DFT results

Task: estimate the GGA-PBEsol result for Tl2CdGeS4 (I-42m).
Answer: me* 0.43 mₑ

Q: What does HSE give for orthorhombic SiS₂ (Pna2₁)?
A: The calculated direct band gap is 4.339 eV.

Q: What does LDA give for monoclinic ordered Ba₀.₁₂₅Sr₀.₈₇₅Si₂ (Pm) (remark: doubtful: it includes the strain energy of another functional's geometry)?
A: The enthalpy of mixing ΔH_mix from the Pnma end members BaSi₂ and SrSi₂ is 11.41 meV atom⁻¹.

Q: What does HSE give for triclinic ordered MgAu₂Se₂.₅S₁.₅ (P1)?
A: The density is 7.437 g cm⁻³, the mean distance to the closest neighbouring atom is 2.434 Å, the a-axis length is 6.894 Å, the unit-cell edge length b is 6.914 Å, the c is 7.854 Å and the mean nearest-neighbour (NN) distance of selenium for a coordination number of 2 is 2.480 Å.

Task: estimate the LDA result for rhombohedral V₂PdC (R3m).
Answer: density of states within about 0.2 eV of the Fermi energy 0.891 states/eV per atom and mean Fermi velocity ⟨vF⟩ 2.475 10⁵ m/s

Q: What does vdW-DF-cx give for orthorhombic Nb₅Al (Cmmm)?
A: The volume is 17.4 Å^3/atom.

Q: What does r²SCAN give for Co2PtNiAlSi (I212121) (-0.5% biaxial strain in the (100) plane)?
A: The volume is 13.3 Å^3/atom.

Experiment gives Zn2TiO4 (alloy, Fd-3m) a formation enthalpy of -1652 kJ/mol (298.15 K, critical compilation of thermochemical measurements).
Q: What does r²SCAN give for trigonal Zn₂TiO₄ (P3̄m1)?
A: The formation enthalpy is -2.20 eV per atom.

Q: What does optB86b-vdW give for cubic MgGa (Pm3̄m)?
A: The density of states within about 0.2 eV of the Fermi energy is 0.355 states/eV per atom, the mean Fermi velocity ⟨vF⟩ is 14.78 10⁵ m/s, the direction-averaged Drude plasma frequency is 10.69 eV and the direction-averaged resistivity scaling figure of merit (ρ0λ) is 6.656 10⁻¹⁶ Ω m².

Q: What does PET-OMat-S (machine-learned potential) give for orthorhombic In₄AlN₃Sb₂ (Imm2)?
A: The formation enthalpy is -0.01 eV per atom.

Task: estimate the GGA-PBEsol result for double perovskite Sr₂AlNbO₆ (remark: without LO-TO splitting).
Answer: maximum zone-center phonon frequency (no LO-TO splitting) 839 cm⁻¹

Task: estimate the HSE result for tetragonal Ga₂AlNP₂ (I4̄m2).
Answer: calculated direct band gap 1.528 eV